Calculations on Cs2SnPbSe6 (P1) (-2% biaxial strain parallel to (001)) with DFT-r2SCAN yield an atomic volume of 36.2 Å³/atom.
With MACE-MPA-0 (machine-learned potential), we obtain for Sr2In6Cd (P-3m1) an atomic volume of 28.8 Å³/atom.
With DFT-HSE06, we obtain for AgAuZnSiS4 (I-4) (+1% biaxial strain parallel to (001)) an atomic volume of 20.9 Å³/atom.
With r2SCAN-L, we obtain for Al2CS (R-3m) an atomic volume of 12.0 Å³/atom.
Calculations on NbCoNiCu (Pmmm) with SevenNet-0 (machine-learned potential) (remark: doubtful: it relaxed to a cell whose proportions differ from the given one's by over 8%) yield an atomic volume of 12.7 Å³/atom.
With DFT-r2SCAN, we obtain for NbSi5CGe5 (P3m1) an atomic volume of 19.9 Å³/atom.
Calculations on MgIr2Ga2 (P4/mbm) (under 6 GPa pressure) with DFT-PBEsol yield an atomic volume of 14.6 Å³/atom.
With DFT (LDA), we obtain for ordered Hf0.8Zr0.2Fe (P4/mmm) an atomic volume of 14.5 Å³/atom.
Calculations on Ni3In2Te2 (C2/m) (+0.5% biaxial strain in the (100) plane) with PET-OMAD-S (machine-learned potential) yield an atomic volume of 19.1 Å³/atom.
Calculations on 1T-PdSe2 (P-3m1) (+1.2% strain applied along the [0001] axis) with revTPSS yield an atomic volume of 20.0 Å³/atom. In experiments on unstrained PdSe2 (Pbca), the volume is 21.20 Å³/atom (diffraction).
Calculations on Ta5S8 (C2/m) (under 3 GPa pressure) with r2SCAN+D3(BJ) yield an atomic volume of 17.2 Å³/atom.
With MACE-MPA-0 (machine-learned potential), we obtain for Sr3Ge2O7 (I4/mmm) (+3% strain applied along the [110] axis) an atomic volume of 12.8 Å³/atom.
With HSE03, we obtain for CuTa2W5 (Pm) an atomic volume of 15.9 Å³/atom.
With MACE-MPA-0 (machine-learned potential), we obtain for Sc3VHf3N8 (R-3m) an atomic volume of 11.7 Å³/atom.
Calculations on Pt5SSe8Te (P3m1) (+1.5% biaxial strain in the (0001) plane) with r2SCAN+D3(BJ) yield an atomic volume of 20.9 Å³/atom.
With DFT-PBEsol, we obtain for L12 PdCu3 (Pm-3m) an atomic volume of 12.2 Å³/atom. In experiments on PdCu3 (Pm-3m), the volume is 12.56 Å³/atom (diffraction).